monoclinic MnSiO3 [P2_1/c] by PBEsol -> heat of formation -2.21 eV per atom; vs measured: MnSiO3 (rhodonite, P-1): formation enthalpy -315.6 kcal/mol (298 K)
ferroelectric LiNbO3 by PBE0 -> heat of formation -2.68 eV per atom; vs measured: formation enthalpy -1342 kJ/mol (rhombohedral, powder, 298 K, oxide melt solution calorimetry with thermochemical cycle)
RhPb [P6/mmm] by BLYP -> heat of formation -0.07 eV per atom; vs measured: formation enthalpy -0.171 eV/atom (high-temperature direct synthesis calorimetry)
MgO [Fm-3m] by PET-MAD (a learned potential that was trained on r2SCAN), at its own relaxed structure and not DFT's -> heat of formation -2.98 eV per atom; vs measured: formation enthalpy -601.7 kJ/mol (298.15 K, coarse-grained)
corundum-type Ti2O3 by rev-vdW-DF2 -> heat of formation -3.09 eV per atom; vs measured: formation enthalpy -1516.5 kJ/mol
antifluorite Rb2O by revPBE+D3 -> heat of formation -0.98 eV per atom; vs measured: formation enthalpy -78.9 kcal/mol (marked doubtful in source)
θ-CuAl2 [I4/mcm] by PBE0 -> heat of formation -0.16 eV per atom; vs measured: formation enthalpy -9.75 kcal/mol (298 K)
vacancy-ordered double perovskite Rb2TeBr6 by r2SCAN+rVV10, corrected for spin-orbit coupling -> heat of formation -1.18 eV per atom
tetragonal SrMg3SiN4 [I4_1/a] by LDA -> heat of formation -1.29 eV per atom
monoclinic HfO2 by r2SCAN+rVV10 -> heat of formation -3.86 eV per atom; vs measured: formation enthalpy -1144.7 kJ/mol, or -3.9547 eV/atom (monoclinic, 298 K)
rock-salt MnO by vdW-DF2 -> heat of formation -1.58 eV per atom; vs measured: formation enthalpy -90.8 kcal/mol (298 K)
ilmenite NaBiO3 [R-3] by BEEF-vdW -> heat of formation -1.18 eV per atom
LiBaB9O15 [R-3c] by BLYP -> heat of formation -2.66 eV per atom
paramelaconite (Cu4O3) by PBE0 -> heat of formation -0.63 eV per atom
Al2SiO4(OH)2 [Pnma] by BLYP -> heat of formation -2.45 eV per atom
tetragonal Be4B [P4/nmm] by PBE0 -> heat of formation -0.01 eV per atom; vs measured: formation enthalpy -18.8 kcal/mol (298 K)
D022 TaPd3 by revPBE+D3 -> heat of formation -0.51 eV per atom; vs measured: formation enthalpy -144.4 kJ/mol, or -0.3742 eV/atom (direct synthesis calorimetry at 1473 K)
NiB [Cmcm] by optB88-vdW -> heat of formation -0.19 eV per atom; vs measured: formation enthalpy -46 kJ/mol, or -0.2384 eV/atom (quoted from thermochemical reference data)
α-SeO2 by r²SCAN -> heat of formation -0.70 eV per atom; vs measured: formation enthalpy -225.4 kJ/mol (tetragonal, 298.15 K)
3C-SiC [F-43m] by r2SCAN+D4 -> heat of formation -0.33 eV per atom; vs measured: formation enthalpy -65.3 kJ/mol (β, cubic, 298 K)
YAl2 [Fd-3m] by PBE+D3 -> heat of formation -0.56 eV per atom; vs measured: formation enthalpy -160 kJ/mol, or -0.554 eV per atom (give or take 0.026, at 298 K, by high-temperature Calvet calorimetry)
Na3Sn2ClF6 [R-3c] by vdW-DF-cx -> heat of formation -2.43 eV per atom
delta-TaN [Fm-3m] by vdW-DF-cx -> heat of formation -1.07 eV per atom; vs measured: TaN (phase not stated): formation enthalpy -242.62 kJ/mol (298 K)
orthorhombic Cs4Ge(P2Se6)2 [Pca2_1] by r2SCAN+D3 -> heat of formation -0.69 eV per atom